Computed values

compound  space group  case  functional  remark  result  experimental value
(0001) hexagonal Ru3Ga surface  P63/mmc  8.6 Å thin film  PET-OMAD-S (machine-learned potential)  -  E_surf 1.97 J/m2  -
cubic Ag2O  Pn-3m  (111) surface, 5.4 Å film  PBE+D3(BJ)  -  ionisation energy 5.31 eV  -
(0 1 0) orthorhombic cadmium orthostannate surface  Pbam  5.0 Å thin film  DFT (PBE)  -  electron affinity 4.74 eV  -
tetragonal barium tin tetrafluoride  P4/nmm  isolated sheet, 1L  HSE06@PBE  -  ionisation energy 6.37 eV  -
(0001) trigonal Al2Cu surface  P-3m1  12.4 Å thin film  DFT (PBE)  -  work function 4.26 eV  -
Nb3W2Mo  P3m1  -  MACE-MPA-0 (machine-learned potential)  -  formation energy from the elements -0.06 eV atom⁻¹  -
CoGa  -  (110) film, about 12 Å thick  DFT (PBEsol)  -  work function 4.92 eV  -
Ti3Ta3Ru4Cu2  P-3m1  -  PET-OMAD-S (machine-learned potential)  without LO-TO splitting  ω_max(Γ) 238 cm⁻¹  -
(10-10) hexagonal BaTl2 surface  P63/mmc  18.2 Å thin film  DFT (LDA)  doubtful: it includes the strain energy of another functional's geometry  E_surf 0.98 J/m2  -
orthorhombic Ti3Ta2Si3  Ama2  Al_Si (site 3 of 3), substitution level 1/12  DFT (PBEsol)  -  mean density of states in a window of roughly ±0.4 eV centred on EF 0.742 states/eV per atom  -
trigonal Hf2ZrSe4Te2  P3m1  I_Se (site 4 of 4), substitution level 1/16  rev-vdW-DF2  -  mean density of states in a window of roughly ±0.4 eV centred on EF 0.294 states/eV per atom  -
NdPt3  Pm-3m  -  DFT (PBEsol)  -  mean density of states in a window of roughly ±0.2 eV centred on EF 2.073 states/eV per atom; average Fermi velocity 1.235 10⁵ m/s; electron spin polarization in an energy window around EF 75.74 %; maximum spin magnetic moment on a single atom 2.693 μ_B  -
NaLiSc2Te4  P4/mmm  -  SCAN  -  formation energy from the elements -1.17 eV atom⁻¹  -
(11-20) rhombohedral Hg2Zn3S5 surface  R3m  7.8 Å thin film  DFT (PBEsol)  -  ionisation energy 5.90 eV  -
Al2InGa3As2N4  P1  -  DFT (PBEsol)  -  bulk elastic modulus 130 GPa  -
tetragonal Ba2NbTiO6  P4/mmm  La_Ba, x_La = 25%  DFT (PBE)  -  length of lattice vector a 4.072 angstrom; c 8.121 angstrom; average nearest-neighbor distance at the 12-coordinate dopant site 2.838 angstrom; volumetric strain based on volume per atom -0.935 %  -
Sr2TiNbO6  P4/mmm  neutral O vacancy (next to 1 Nb and 1 Ti), 30-atom cell, from the pure elements  r2SCAN+D3(BJ)-ATM  doubtful: it includes the strain energy of another functional's geometry  E_f 6.70 eV  -
WSiC2  Pmn21  (010) surface, 19.9 Å film  DFT (PBE)  doubtful: it includes the strain energy of another functional's geometry  E_surf 2.63 J/m2  -
InAlN2  Pmc21  (010) surface, 11.6 Å film  DFT (PBE)  -  E_surf 1.44 J/m2  -
(1 0 0) monoclinic Zr2Ti3N5 surface  C2/m  4.5 Å thin film  DFT (PBE)  -  E_surf 2.64 J/m2  -
PtNiCu2  Cm  -  DFT (PBEsol)  doubtful  electron spin polarization in an energy window around EF -20.95 %  -
monoclinic InGaSSe  Cm  isolated sheet, N = 2 layers  HSE06@PBE  doubtful  electron affinity 4.10 eV  -
β-bismuth fluoride  -  -  DFT (PBEsol)  -  length of lattice vector a 6.778 angstrom; unit cell dimension b 7.177 angstrom; c 4.379 angstrom; density 8.293 g/cm³; average nearest-neighbor distance 2.358 angstrom; shortest nearest-neighbor distance 2.352 angstrom  a = 6.56, b = 7.017, c = 4.845 Å (powder XRD, on the paper's own axes); BiF3 (cubic, Fm-3m): density = 8.3 g/cm³ (298 K)
cooperite (platinum monosulfide)  -  (1 0 1) surface plane, 15.1 Å thin film  SevenNet-l3i5 (machine-learned potential)  -  E_surf 0.65 J/m2  -
(11-20) trigonal MgZnSSe surface  P3m1  4.0 Å thin film  DFT (PBEsol)  -  ionisation energy 6.40 eV  -
tetragonal SnGe2N4  I-42d  -  DFT (r2SCAN)  -  G_Hill 80.42 GPa; VRH Young's modulus 207.2 GPa; highest Γ-point phonon frequency of the simulation cell 831.9 cm⁻¹; isotropic Poisson ratio (VRH) 0.288; estimated Vickers hardness (empirical correlation) 12.14 GPa; polycrystalline longitudinal sound velocity 6.646 km/s  -
zinc-blende AlAs  F-43m  (110) surface, 10.1 Å film  HSE06@PBE  -  electron affinity 4.29 eV  AlAs (F-43m): electron affinity = 3.5 eV (300 K)
6H-SiC  P63mc  N substituting for C (site 2 of 3), 4.17% N  DFT (PBE)  doubtful  total magnetic moment per cell 0.270 μ_B; maximum spin magnetic moment on a single atom 0.013 μ_B  -
CoNi2Si6  Immm  (001) surface, 5.7 Å film  DFT (r2SCAN)  -  work function 5.17 eV  -
(1 0 1) tetragonal bismuth oxyselenide surface  I4/mmm  3.7 Å thin film  HSE06@PBE  -  theoretical Eg 2.37 eV  -
(0001) hcp nickel surface  P63/mmc  8.0 Å thin film  DFT (PBEsol)  -  mean density of states in a window of roughly ±0.2 eV centred on EF 1.971 states/eV per atom; electron spin polarization in an energy window around EF -83.12 %; maximum spin magnetic moment on a single atom 0.720 μ_B  -
rhombohedral InGaSe2  R3m  -  DFT (LDA)  -  G_Hill 19.17 GPa; VRH Young's modulus 48.36 GPa; elastic modulus C11 82.08 GPa; elastic modulus C12 25.77 GPa; elastic modulus C13 16.83 GPa  -